Crystal & Space group & System & experimental value & Method & Result \\
\hline
Hf4CN3 & P63/mmc & - & - & DFT-r2SCAN & ρ_calc 13.32 g cm⁻³; atomization energy per atom 7.52 eV per atom; D(EF) 0.232 per eV per atom \\
V8MoCr2 & C2/m & (110) facet & - & DFT-r2SCAN & surface energy 2.77 J/m2 \\
C15 LaRu2 & Fd-3m & - & - & DFT-r2SCAN & ρ_calc 9.96 g cm⁻³; signed distance to the hull of all other phases (positive above) 62 meV per atom; atomization energy per atom 5.61 eV per atom; D(EF) 1.08 per eV per atom \\
Ag2MoTe4O12 & C2/c & - & - & DFT-r2SCAN & bulk modulus B0 41 GPa \\
Zr3TiO & Pm-3m & - & - & DFT-r2SCAN & total magnetic moment per atom 0.00 μB/atom \\
RaSi & Cmcm & - & - & DFT-r2SCAN & total magnetic moment per atom 0.00 μB/atom \\
CuMnGaSe3 & I-42d & - & - & r²SCAN+rVV10 & bulk modulus B0 66 GPa \\
spinel ZnIn2O4 & Fd-3m & - & - & DFT-HSE06 & computed band gap Eg 2.98 eV \\
Co3ZnN & Pm-3m & (111) surface & - & DFT-r2SCAN & surface energy 1.83 J/m2 \\
Rb2Ge2S5 & C2/c & - & - & a photovoltaic cell's simulation (drift-diffusion, with HSE06's gap and AMSET on r²SCAN's bands) & solar-to-electric conversion efficiency 0.259 %; fill factor (FF) under sunlight 76 %; short-circuit responsivity under the solar spectrum 1 mA/W; open-circuit voltage (VOC) in sunlight 2.56 V \\
CsZn4P3 & P4/mmm & - & - & LAK & ρ_calc 4.54 g cm⁻³; signed distance to the hull of all other phases (positive above) -35 meV per atom \\
K2AuBi & Cmcm & - & - & DFT-r2SCAN & total magnetic moment per atom 0.00 μB/atom \\
TiSnO4 & P-421m & - & - & DFT-r2SCAN & bulk modulus B0 219 GPa \\
cubic PbMn7O12 & - & - & - & DFT-r2SCAN & ρ_calc 6.38 g cm⁻³; signed distance to the hull of all other phases (positive above) 11 meV per atom; atomization energy per atom 4.96 eV per atom; D(EF) 0.13 per eV per atom \\
Ca2VO3 & C2/m & - & - & r²SCAN+U & shear modulus μ 91 GPa; elastic modulus (E) 222 GPa \\
HoTiO3Cl & C2/m & - & - & r²SCAN+rVV10 & volume 14.5 Å³/atom \\
MnCo5Ga2 & I4/mmm & (114) facet & - & DFT-r2SCAN & surface energy 2.03 J/m2 \\
SiSeS & P21/c & - & - & r²SCAN+rVV10 & volume 25.0 Å³/atom \\
chalcopyrite MgSiP2 & - & type: NaFeO2 & - & DFT (LDA) & relative total energy ΔE in the α-NaFeO2 structure 150 meV per atom \\
Sr3Y4O9 & R3 & - & - & r²SCAN+rVV10 & total magnetic moment per atom 0.00 μB/atom \\
SrMoF6 & C2/m & - & - & r²SCAN+U & heat of formation -3.31 eV per atom \\
CrGa4 & Pnnm & (100) facet & - & DFT-r2SCAN & work function Φ 4.23 eV \\
HgSnBi2 & Pmmn & - & - & r²SCAN+rVV10 & heat of formation 0.10 eV per atom \\
SrIr2 & Fd-3m & - & bulk modulus = 148.7 GPa (cubic Laves phase C15 (MgCu2 type)) & DFT-r2SCAN & bulk modulus B0 160 GPa \\
O3-NaTiO2 & R-3m & - & - & r²SCAN+DMFT at 600 K & magnetic-ion contribution to the states at the poorer edge of the DMFT gap (0 if there is no gap or a wide band sets it) 0.00 % \\
FeCo3Ni3 & R3m & - & - & DFT-r2SCAN & energy of antiparallel relative to parallel spins with identical cell and atomic positions 16.6 meV per magnetic atom; change in the magnetic energy difference (antiparallel minus parallel) per 1% volume increase 0.19 meV per magnetic atom; relative volume excess of the ferromagnetic state over the antiparallel spin state 0.13 %; ratio of local moment magnitudes in the ferromagnetic state to those in the antiferromagnetic state 1.06 \\
HfZrMn4 & P63mc & - & - & PBEsol+DMFT at 600 K with a fixed double counting, paramagnetic & paramagnetic DMFT band gap 0.0 eV; effective mass enhancement from dynamical mean-field theory 3.09; γ per formula unit (DMFT) 84.7 mJ/(mol K²); maximum DMFT instantaneous local moment √⟨m_z²⟩ 2.69 μB; largest persistent on-site moment along one axis in the paramagnetic DMFT solution 1.76 μB \\
Sc2GeSe & I41/amd & - & - & DFT-r2SCAN & volume 20.8 Å³/atom \\
Ba3Ni2O6 & I4/mmm & - & - & DFT-r2SCAN & bulk modulus B0 104 GPa \\
ZrB & R-3m & - & - & DFT-PBEsol & shear modulus μ 92 GPa; elastic modulus (E) 231 GPa \\
Er2O2S & P-3m1 & - & - & DFT-HSE06 & volume 15.8 Å³/atom \\
SnGeTe2 & R-3m & - & - & DFT-HSE06 & computed Eg (direct) 0.46 eV; computed band gap with SOC 0.18 eV \\